Computed values

Within r²SCAN+rVV10, rhombohedral Si9C7 (R3m, #160) is found to have a lattice parameter a of 2.822 Å, a length of lattice vector c of 79.46 Å, a mass per unit volume of 3.061 g/cm³, a mean nearest-neighbor separation of 1.880 Å, a d_min(Si–first shell) of 1.772 Å and a d_max from Si to its first coordination shell of 3.044 Å.
Within HSE06, monoclinic Y2Zr2O7 (C2/m, #12) is found to have a lattice parameter a of 6.892 Å, a b-axis lattice constant of 9.496 Å, a length of lattice vector c of 5.563 Å, a mass per unit volume of 4.376 g/cm³, a mean nearest-neighbor separation of 2.021 Å and an angle between the a and c axes of the conventional cell of 100.1 degrees.
MgZn5SeTe5 (P3m1) was studied in r2SCAN, where its lattice parameter a equals 4.308 Å, its length of lattice vector c equals 21.08 Å, its mass per unit volume equals 5.237 g/cm³ and its mean nearest-neighbor separation equals 2.609 Å.
Within r2SCAN, rhombohedral Ga7N2As3Sb2 (R3m, #160) (P = 2 GPa) is found to have a lattice parameter a of 3.842 Å, a length of lattice vector c of 67.20 Å, a mass per unit volume of 5.707 g/cm³, a mean nearest-neighbor separation of 2.262 Å, a d_min(N–first shell) of 1.926 Å and a d_max from N to its first coordination shell of 1.940 Å.
Within HSE06, rhombohedral AgIn2F7 (R-3m, #166) (-2.25% [0001] uniaxial strain) is found to have a lattice parameter a of 3.846 Å, a length of lattice vector c of 31.41 Å, a mass per unit volume of 5.823 g/cm³, a mean nearest-neighbor separation of 2.176 Å, a d_min(Ag–first shell) of 2.502 Å and a d_max from Ag to its first coordination shell of 2.725 Å.
Cd2Mg3S3Se2 (Imm2) (-1.6% biaxial strain in the (010) plane) was studied in r2SCAN, where its lattice parameter a equals 4.077 Å, its b-axis lattice constant equals 4.224 Å, its length of lattice vector c equals 28.59 Å, its mass per unit volume equals 3.723 g/cm³, its mean nearest-neighbor separation equals 2.483 Å and its d_min(Cd–first shell) equals 2.547 Å.
Within PBEsol, C3H9Br2IS (C2/c) is found to have a lattice parameter a of 14.86 Å, a b-axis lattice constant of 9.826 Å, a length of lattice vector c of 14.85 Å, a mass per unit volume of 2.462 g/cm³, a mean nearest-neighbor separation of 1.444 Å and an angle between the a and c axes of the conventional cell of 115.0 degrees. When it is measured, a = 15.057, b = 9.757, c = 14.982 Å (single crystal, 293 K, single-crystal X-ray diffraction, on the paper's own axes).
Within PBEsol, trigonal Na2SrO2 (P-3m1, #164) is found to have a lattice parameter a of 3.749 Å, a length of lattice vector c of 6.184 Å, a mass per unit volume of 3.654 g/cm³ and a mean nearest-neighbor separation of 2.382 Å.
cubic AgCu4Sn (F-43m, #216) was studied in PBEsol, where its lattice parameter a equals 6.943 Å, its mass per unit volume equals 9.540 g/cm³ and its mean nearest-neighbor separation equals 2.592 Å.
trigonal GeSi8C3 (P3m1, #156) was studied in r2SCAN, where its lattice parameter a equals 3.427 Å, its length of lattice vector c equals 17.67 Å, its mass per unit volume equals 3.080 g/cm³ and its mean nearest-neighbor separation equals 2.042 Å.
VPt2S2Se4 (P3m1) (spins ferromagnetic) was studied in r²SCAN+D3(BJ), where its lattice parameter a equals 3.592 Å, its length of lattice vector c equals 16.09 Å, its mass per unit volume equals 7.581 g/cm³ and its mean nearest-neighbor separation equals 2.469 Å.
PtSeO4 (Cmcm) (at 2.5 GPa) was studied in HSE06, where its lattice parameter a equals 6.461 Å, its b-axis lattice constant equals 6.773 Å, its length of lattice vector c equals 6.365 Å, its mass per unit volume equals 8.061 g/cm³, its mean nearest-neighbor separation equals 1.843 Å and its d_min(O–first shell) equals 1.685 Å.
tetragonal Mg5Zr4 (I4/mmm, #139) ((110)-plane biaxial strain: -1%) was studied in r2SCAN, where its lattice parameter a equals 9.815 Å, its length of lattice vector c equals 4.212 Å, its mass per unit volume equals 3.982 g/cm³, its mean nearest-neighbor separation equals 3.073 Å, its d_min(Zr–first shell) equals 3.057 Å and its d_max from Zr to its first coordination shell equals 3.328 Å.
Within r2SCAN, trigonal Ti3CoPt2Si3 (P3m1, #156) is found to have a lattice parameter a of 3.998 Å, a length of lattice vector c of 10.60 Å, a mass per unit volume of 7.661 g/cm³ and a mean nearest-neighbor separation of 2.463 Å.
rhombohedral CsBrF2 (R-3m, #166) was studied in HSE06, where its lattice parameter a equals 4.911 Å, its length of lattice vector c equals 18.47 Å, its mass per unit volume equals 3.239 g/cm³ and its mean nearest-neighbor separation equals 2.231 Å.
Within PBEsol, monoclinic CrRh2Te4 (C2/m, #12) is found to have a lattice parameter a of 12.78 Å, a b-axis lattice constant of 4.016 Å, a length of lattice vector c of 6.971 Å, a mass per unit volume of 8.399 g/cm³, a mean nearest-neighbor separation of 2.656 Å and an angle between the a and c axes of the conventional cell of 121.9 degrees.